| Formula | Space group | System | Theory | Remark | Bulk modulus B_0 [GPa] | experimental value |
|---|---|---|---|---|---|---|
| rhombohedral OSc2Zn | R-3m | - | r2SCAN meta-GGA | - | 110 | - |
| Nb4Zn | Fmmm | - | MACE-MPA-0 (machine-learned potential) | - | 165 | - |
| SrCd3Al2 | P6/mmm | - | r2SCAN meta-GGA | - | 49 | - |
| monoclinic As3LiO8 | C2/m | - | DFT (PBEsol) | - | 39 | - |
| VPd6Au2 | C2/m | - | MACE-MPA-0 (machine-learned potential) | - | 153 | - |
| rhombohedral CrF6Tl | R-3 | - | SevenNet-0 (machine-learned potential) | - | 15 | - |
| monoclinic In3La2S6Y | C2/m | - | DFT (PBEsol) | - | 45 | - |
| cubic AgHfZn2 | Fm-3m | same cell size and shape as LaAgZn2 | HSE06 hybrid DFT | - | 25 | - |
| tetragonal AlCu5Hg2 | I4/mmm | - | MACE-MPA-0 (machine-learned potential) | - | 103 | - |
| tetragonal AlV2 | I4/mmm | same cell size and shape as Nb2Al | r2SCAN meta-GGA | - | 54 | - |
| cubic ClCu | F-43m | same cell size and shape as CuBr | r2SCAN meta-GGA | - | 25 | unstrained ClCu (cubic ZnS type, F-43m): bulk modulus = 40 GPa (mean cation polyhedral modulus, equals crystal's by symmetry) |
| rock-salt NiO | - | - | r2SCAN+rVV10 | doubtful | 224 | bulk modulus = 195 GPa (bunsenite, adiabatic, compression data refitted with Birch-Murnaghan equation) |
| rhombohedral CdSe4Sn3 | R-3m | R3m ordered phase, 25% dissimilar pairs | MACE-MPA-0 (machine-learned potential) | - | 49 | - |
| LaIr2Sn2 | I4/mmm | - | r2SCAN meta-GGA | - | 122 | - |
| tetragonal AgAu2Bi2In | P-4m2 | - | WC | - | 79 | - |
| Be4CdTe5 | I-4m2 | - | DFT (PBEsol) | - | 56 | - |
| tetragonal CaCdMo2O8 | I-4 | - | DFT (PBEsol) | - | 92 | - |
| rhombohedral InPbSb | R3m | - | PET-OMAD-S (machine-learned potential) | - | 36 | - |
| monoclinic Nb4Ti | C2/m | - | PET-OMat-S (machine-learned potential) | - | 153 | - |
| rhombohedral BiCsSe2 | R-3m | - | r2SCAN meta-GGA | - | 35 | - |
| monoclinic FeMnSi2Y | C2 | - | PET-OMat-S (machine-learned potential) | - | 129 | - |
| NiAlSn | F-43m | - | MACE-MPA-0 (machine-learned potential) | - | 98 | - |
| trigonal Al6CuNi3 | P3m1 | - | SevenNet-0 (machine-learned potential) | - | 131 | - |
| cubic MnTiV2 | Fm-3m | - | r2SCAN meta-GGA | doubtful: a missing or small moment may come from starting with too little spin, or none | 193 | - |
| NaMgScI6 | P312 | - | SevenNet-l3i5+D3(BJ) (machine-learned potential) | - | 22 | - |
| alpha-Sn | Fd-3m | - | GFN1-xTB (tight binding) | - | 59 | bulk modulus = 43 GPa (diamond cubic (alpha)) |
| cubic AlCdCoRh | F-43m | - | MACE-MPA-0 (machine-learned potential) | - | 154 | - |
| cubic Ba2IKO6 | Fm-3m | - | BEEF-vdW | - | 69 | - |
| orthorhombic NbV5 | Cmmm | - | DFT (PBEsol) | - | 190 | - |
| trigonal Al3Ga3In2Sb8 | P3m1 | - | PET-OMat-S (machine-learned potential) | - | 43 | - |
| rhombohedral RbSScSe | R3m | same cell size and shape as KScSSe | HSE06 hybrid DFT | - | 60 | - |
| BeAg2GeS4 | I-42m | on the lattice of BeAg2SnS4 | r2SCAN meta-GGA | - | 52 | - |